Calculated properties

orthorhombic Tl2CdInTe5 in Imm2, #44 by r2SCAN+rVV10 → average volume per atom 34.5 Å³ per atom
TlCrS2 in R3m by HSE06+D3 → theoretical minimum direct band gap 1.93 eV, volumetric mass density 6.61 g/cm³
cubic Ba2SnPoO6 in Fm-3m, #225 by HSE → average volume per atom 15.5 Å³ per atom
Ruddlesden-Popper Ba2PbO4 in I4/mmm, #139 by r²SCAN → ion-clamped dielectric constant 4.63, min ω_opt(Γ) 72 cm^-1, top of the phonon spectrum at Γ with the LO–TO correction applied 622 cm^-1, average frequency of the IR-active modes 106 cm^-1
tetragonal BaMg2F6 in P4/mmm, #123 by HSE → theoretical E_gap 9.39 eV
SrTaN2 in P21/m by r²SCAN → volumetric mass density 7.98 g/cm³, crystal binding energy relative to isolated atoms 6.07 eV atom⁻¹, Fermi-level density of states 0.271 per eV per atom
tetragonal NaMgSb in P4/nmm, #129 by G₀W₀@r2SCAN → minimum direct gap from r²SCAN-based G₀W₀ 2.23 eV, direct QP gap minus fundamental QP gap (G_0W_0 from r2SCAN) 0.10 eV
orthorhombic SeOCl2 in Pnma, #62 by r2SCAN+D4 → volumetric mass density 2.88 g/cm³, energy relative to competing phases 13 meV atom⁻¹
gamma-PdCl2 by r²SCAN → optical dielectric constant calculated with r2SCAN 6.00
monoclinic Ca2Pt2Ge in C2/c, #15 by r²SCAN → minimum plasma energy over polarizations 2.32 eV
monoclinic Na2TlLuO4 in P2/c, #13 by r²SCAN → average volume per atom 13.1 Å³ per atom
cubic CaIrH3 in Pm-3m, #221 by r²SCAN → average volume per atom 9.8 Å³ per atom
trigonal Y2MgCBr4 in P-3m1, #164 by rev-vdW-DF2 → theoretical minimum direct band gap 0.93 eV
rhombohedral CaEr2Hg6 in R-3m, #166 by r²SCAN → average volume per atom 23.7 Å³ per atom
monoclinic Ga2O3 in P21, #4 by r²SCAN → ion-clamped dielectric constant 3.88, min ω_opt(Γ) 68 cm^-1, top of the phonon spectrum at Γ with the LO–TO correction applied 788 cm^-1, average frequency of the IR-active modes 207 cm^-1 [experiment: Ga2O3 (C2/m): electronic permittivity 3.61]
rhombohedral Na2BeF4 in R-3, #148 by r2SCAN+rVV10 → average volume per atom 12.4 Å³ per atom [experiment: Na2BeF4 (P21/c): volume 12.51 Å³/atom (diffraction)]
alpha-GaGeTe by r2SCAN+rVV10 → electron band mass 0.22 mₑ
monoclinic KNO in P21/c, #14 by r²SCAN → ion-clamped dielectric constant 2.53, min ω_opt(Γ) 73 cm^-1, top of the phonon spectrum at Γ with the LO–TO correction applied 1360 cm^-1
tetragonal Li2MgSiS4 in I-4, #82 by r²SCAN → net spin moment 0.00 μB per atom
hexagonal Sr2PdSiC6 in P-6m2, #187 by GGA-PBEsol → net spin moment 0.00 μB per atom
tetragonal SrB2C2 in I4/mcm, #140 by r²SCAN → volumetric mass density 3.73 g/cm³, energy relative to competing phases -38 meV atom⁻¹, crystal binding energy relative to isolated atoms 6.26 eV atom⁻¹
rhombohedral NaTaWB6 in R3m, #160 by r²SCAN → average volume per atom 9.0 Å³ per atom
monoclinic Li3BiZn2O6 in C2/m, #12 by a thermal average over PBEsol's bands (fitted to HSE06's) → electron conductivity effective mass (HSE06) 0.508 mₑ
tetragonal Pd5GaBi in P4/mmm, #123 by r²SCAN → volumetric mass density 11.47 g/cm³, energy relative to competing phases 32 meV atom⁻¹, crystal binding energy relative to isolated atoms 4.04 eV atom⁻¹, Fermi-level density of states 0.24 per eV per atom